Calculated properties

According to HSE, BiScS₂ (C2/c, monoclinic) has a calculated band gap of 0.00 eV.
According to HSE, ScTiS (P4/nmm) has an average DOS within approximately ±0.2 eV of the Fermi level of 0.263 states/eV per atom, a near-EF spin polarization of -33.75 % and a maximum spin magnetic moment on a single atom of 0.706 Bohr magnetons.
According to r²SCAN, AlMg₄ (Immm, orthorhombic) (remark: without LO-TO splitting) has a highest Γ-point phonon frequency of 257 cm⁻¹.
According to GGA-PBEsol, ordered GaAs₀.₈Sb₀.₂ (I4̄, tetragonal) has a compression modulus of 65 GPa.
At the HSE level, ScB3N4 (Pm) shows an average volume per atom of 8.1 Å3/atom.
According to GGA-PBEsol, Cu₄BaP₂ (R3̄m, rhombohedral) has a lowest optical-branch frequency at the BZ center (negative for an imaginary mode) of 78.12 cm⁻¹.
According to r²SCAN+D3(BJ)-ATM, Ti4InC2As (P-6m2) has an E_form of -0.95 eV per atom.
According to r²SCAN, Ca2ZrO4 (Pbam) has a static relative permittivity of 18.5.
According to r²SCAN, V₂Mg₂O₇ (P1̄, triclinic) has an average volume per atom of 12.1 Å3/atom. Measurements on it find a volume of 12.13 Å³/atom (diffraction).
According to LAK, Pb₅Si₂C (P3m1, trigonal) (remark: doubtful) has an average DOS within approximately ±0.2 eV of the Fermi level of 0.354 states/eV per atom.
At the GGA-PBEsol level, Ta₂C (R3̄m, rhombohedral) (remark: doubtful: the cell is unstable against strain in DFT) shows an elastic stiffness c11 of 360.8 GPa, an elastic stiffness c12 of 186.6 GPa, an elastic stiffness c13 of 200.8 GPa, an elastic stiffness c33 of 381.4 GPa and an elastic stiffness c44 of -72.65 GPa.
According to PBEsol+D3(BJ), Zn₃Hg₂CdSe₆ (Pmm2, orthorhombic) (remark: doubtful: the gap is so narrow that the bands may be crossed or inverted) has a calculated smallest direct gap of 0.132 eV.
At the r²SCAN+D4 level, Zn5Se4Te (I-4m2) shows a calculated band gap of 1.62 eV.
According to PBEsol+DMFT, Co₃La₂Ge (R3̄m, rhombohedral) has a largest local d moment surviving at long times in the paramagnet of 0.217 Bohr magnetons, a largest instantaneous d-shell magnetic moment of 1.446 Bohr magnetons and a ratio of the quasiparticle effective mass to the band mass of 1.398.
According to vdW-DF2, SnCs₂Cl₄Br₂ (C2/m, monoclinic) has a lowest optical-branch frequency at the BZ center (negative for an imaginary mode) of 35.06 cm⁻¹.
According to HSE, Ga₃InP₂As₂ (R3m, rhombohedral) (remark: without LO-TO splitting) has a highest Γ-point phonon frequency of 369 cm⁻¹.
At the r²SCAN+rVV10 level, CdPb₃Se₃Te (R3m, rhombohedral) shows a CBM effective mass of 0.21 m_0.
At the HSE level, CdIn2S4 (I-42m) (+3% shear strain between [001] and [100]) shows a calculated band gap of 2.34 eV. Experimentally, unstrained CdIn2S4 (spinel, Fd-3m) has a band gap of 2.3 eV.
At the GGA-PBEsol level, GaIr₂Sc (Fm3̄m, cubic) shows an E_form of -0.79 eV per atom.
At the SevenNet-0 (machine-learned potential) level, Al₃PtNb₂ (P3m1, trigonal) (remark: doubtful: it relaxed to a cell whose proportions differ from the given one's by over 8%) shows an E_form of -0.39 eV per atom.
At the HSE level, PtCoGe (F4̄3m, cubic) shows a compression modulus of 196 GPa.
At the r²SCAN level, Si2CGe (Fmm2) (-1.6% uniaxial strain along [001]) shows an average DOS within approximately ±0.2 eV of the Fermi level of 0.031 states/eV per atom, a ΔE vs. the undeformed cell of 2.326 meV/atom and a σ (uniaxial, tension positive) of -2.860 GPa.
According to r²SCAN, ordered Sc₀.₆Al₀.₄N (I4/mmm, tetragonal) (remark: without LO-TO splitting) has a highest Γ-point phonon frequency of 820 cm⁻¹.
According to r²SCAN, Al₃GaPNAs₂ (Cm, monoclinic) has an average volume per atom of 18.5 Å3/atom.